With r²SCAN, we obtain for Pt2Mo-type Ni2V a cell volume per atom of 11.1 Å³ per atom. As measured, it has a volume of 11.57 Å³/atom (diffraction).

Calculations on AlScTe2 (P-3m1) (periodic 4/4 multilayer) with PET-OMat-S (machine-learned potential) yield a cell volume per atom of 26.1 Å³ per atom.

Calculations on InAgAuCu (Pmm2) (periodic 1/1 multilayer) with PET-OMAD-S (machine-learned potential) yield a cell volume per atom of 16.5 Å³ per atom.

Calculations on Ti3Ge (Pm-3n) with GGA-PBEsol yield a cell volume per atom of 15.5 Å³ per atom.